{"formula": "C6H13O3PSe", "sg": "Cc", "xc": "r2SCAN+rVV10", "atomic volume [Å^3/atom]": 9.8, "measured": "volume 10.21 Å³/atom (150 K, diffraction)"}
{"formula": "rhombohedral At2 Ge1", "sg": "R-3m, rhombohedral", "xc": "r2SCAN+rVV10", "atomic volume [Å^3/atom]": 38.0}
{"formula": "Ba8AsP3Cl4", "sg": "R-3m", "xc": "r2SCAN+rVV10", "atomic volume [Å^3/atom]": 35.1}
{"formula": "tetragonal Ag3 Sc1 Sn4 Sr2", "sg": "P-4m2, tetragonal", "xc": "r²SCAN", "atomic volume [Å^3/atom]": 26.2}
{"formula": "Li4Ce3PaSe8", "sg": "R-3m", "xc": "r²SCAN", "atomic volume [Å^3/atom]": 25.1}
{"formula": "tetragonal Ba1 Pd1 Rh1 Sb2", "sg": "P4/nmm, tetragonal", "xc": "r²SCAN", "atomic volume [Å^3/atom]": 24.0}
{"formula": "C8H12MnN2O4S", "sg": "Pmc21", "xc": "r2SCAN+rVV10", "atomic volume [Å^3/atom]": 9.2}
{"formula": "cubic Ga1 Rh1 Ru1 Si1", "sg": "F-43m, cubic", "xc": "r²SCAN", "atomic volume [Å^3/atom]": 13.0}
{"formula": "orthorhombic Ir2 Mg1 Pd1 Y3 Zn2", "sg": "Amm2, orthorhombic", "xc": "r²SCAN", "atomic volume [Å^3/atom]": 19.6}
{"formula": "Rb3K2PuO6", "sg": "C2/m", "xc": "r2SCAN+U", "atomic volume [Å^3/atom]": 19.0}
{"formula": "orthorhombic Cs1 In1 Se3 Yb1", "sg": "Cmcm, orthorhombic", "xc": "r2SCAN+rVV10", "atomic volume [Å^3/atom]": 32.1}
{"formula": "monoclinic Nb1 O2", "sg": "P2/c, monoclinic", "xc": "r²SCAN", "atomic volume [Å^3/atom]": 11.6, "measured": "Nb1 O2 (I41/a): volume 11.72 Å³/atom (diffraction)"}
{"formula": "rhombohedral Au4 Hf1 Sc3", "sg": "R-3m, rhombohedral", "xc": "r²SCAN", "atomic volume [Å^3/atom]": 19.4}
{"formula": "orthorhombic Cu1 Sc1 Si2", "sg": "Cmcm, orthorhombic", "xc": "r²SCAN", "atomic volume [Å^3/atom]": 15.3}
{"formula": "orthorhombic Pd5 Sn1 Ti6", "sg": "Cmmm, orthorhombic", "xc": "r²SCAN", "atomic volume [Å^3/atom]": 16.1}
{"formula": "monoclinic Bi3 Cl1 S2 Se2", "sg": "C2/m, monoclinic", "xc": "r2SCAN+rVV10", "atomic volume [Å^3/atom]": 25.9}
{"formula": "tetragonal Cu1 Fe1 Ti2", "sg": "P4/mmm, tetragonal", "xc": "r²SCAN", "atomic volume [Å^3/atom]": 13.9}
{"formula": "rhombohedral Mn2 N1 Pd1", "sg": "R-3m, rhombohedral", "xc": "r²SCAN", "atomic volume [Å^3/atom]": 12.2}
{"formula": "Ru5ZnSi4", "sg": "P4/mmm", "xc": "r²SCAN", "atomic volume [Å^3/atom]": 12.6}
{"formula": "cubic Co3 Si7", "sg": "Im-3m, cubic", "xc": "r²SCAN", "atomic volume [Å^3/atom]": 12.4}
{"formula": "tetragonal Na1 O4 Os1 Rb1", "sg": "I-4, tetragonal", "xc": "r²SCAN", "atomic volume [Å^3/atom]": 21.0}
{"formula": "Ni14PtAl", "sg": "Amm2", "xc": "r²SCAN", "atomic volume [Å^3/atom]": 11.0}
{"formula": "triclinic At1 H1 O6 Sr2", "sg": "P1, triclinic", "xc": "r²SCAN", "atomic volume [Å^3/atom]": 14.3}
{"formula": "tetragonal Co1 Mn1 Zn1", "sg": "I4mm, tetragonal", "xc": "r²SCAN", "atomic volume [Å^3/atom]": 12.5}
{"formula": "tetragonal Ca5 In4 Mg4", "sg": "I4/m, tetragonal", "xc": "r²SCAN", "atomic volume [Å^3/atom]": 28.7}
{"formula": "LaAu4Ga4", "sg": "P42/nmc", "xc": "r²SCAN", "atomic volume [Å^3/atom]": 19.6}
{"formula": "orthorhombic Rh1 Sr2 Zn3", "sg": "Pmm2, orthorhombic", "xc": "r²SCAN", "atomic volume [Å^3/atom]": 24.1}
{"formula": "rhombohedral Hf1 Se8 Zr3", "sg": "R-3m, rhombohedral", "xc": "r2SCAN+rVV10", "atomic volume [Å^3/atom]": 26.2}
{"formula": "trigonal Ag1 Cl6 Ni2", "sg": "P-31m, trigonal", "xc": "r2SCAN+U", "atomic volume [Å^3/atom]": 20.6}
{"formula": "orthorhombic Ba1 Ca1 Ge2", "sg": "Pnma, orthorhombic", "xc": "r²SCAN", "atomic volume [Å^3/atom]": 29.2}
{"formula": "rhombohedral Ga2 Ti3 V3", "sg": "R32, rhombohedral", "xc": "r²SCAN", "atomic volume [Å^3/atom]": 15.2}
{"formula": "monoclinic F1 La2 O5 Sb1", "sg": "P2₁/c, monoclinic", "xc": "r²SCAN", "atomic volume [Å^3/atom]": 13.5}